Benchmark for CsGdP4O12 (P21/c)

Volume: calculated: r2SCAN meta-GGA 13.87 Å³/atom | experiment: 13.74 Å³/atom (292 K, diffraction)